{"compound": "half-Heusler ScNiSb", "system": "under 5 GPa pressure", "method": "DFT-PBEsol", "lattice constant a [Å]": 5.956, "density [g/cm³]": 7.085, "mean distance to the nearest neighbour [Å]": 2.579, "shortest distance from Ni to its first shell of neighbours [Å]": 2.579, "longest distance from Ni to its first shell of neighbours [Å]": 2.579, "change in volume [%]": -3.897, "observed": "ScNiSb (half-Heusler, MgAgAs type, F-43m) at ambient pressure: a = 6.076 Å (300 K, powder X-ray diffraction)"}
{"compound": "AlB2-type MgB2", "system": "uniaxial strain ε = +0.8% along [0001]", "method": "DFT-PBEsol", "lattice constant a [Å]": 3.064, "lattice constant c [Å]": 3.520, "density [g/cm³]": 2.666, "mean distance to the nearest neighbour [Å]": 2.011, "shortest distance from Mg to its first shell of neighbours [Å]": 2.495, "longest distance from Mg to its first shell of neighbours [Å]": 2.495, "observed": "unstrained MgB2 (AlB2 type, P6/mmm): density 2.55 g/cm³ (theoretical density); unstrained MgB2 (hexagonal AlB2-type, P6/mmm): a = 3.086, c = 3.524 Å (ceramic, X-ray diffraction)"}
{"compound": "Ti2CGe MAX phase", "system": "uniaxial strain ε = +1.5% along [0001]", "method": "DFT-PBEsol", "lattice constant a [Å]": 3.041, "lattice constant c [Å]": 13.08, "density [g/cm³]": 5.719, "mean distance to the nearest neighbour [Å]": 2.265, "shortest distance from Ti to its first shell of neighbours [Å]": 2.105, "longest distance from Ti to its first shell of neighbours [Å]": 2.105, "observed": "unstrained Ti2CGe (H-phase, P63/mmc): a = 3.079, c = 12.93 Å (X-ray diffraction), density 5.64 g/cm³ (X-ray density, X-ray diffraction)"}
{"compound": "zinc-blende BeTe", "system": "under 2 GPa pressure", "method": "DFT-PBEsol", "lattice constant a [Å]": 5.554, "density [g/cm³]": 5.296, "mean distance to the nearest neighbour [Å]": 2.405, "shortest distance from Te to its first shell of neighbours [Å]": 2.405, "longest distance from Te to its first shell of neighbours [Å]": 2.405, "change in volume [%]": -3.065, "observed": "BeTe (sphalerite, F-43m) at ambient pressure: a = 5.626 Å (298 K); BeTe (zincblende, F-43m) at ambient pressure: density 5.09 g/cm³ (calculated (X-ray) density)"}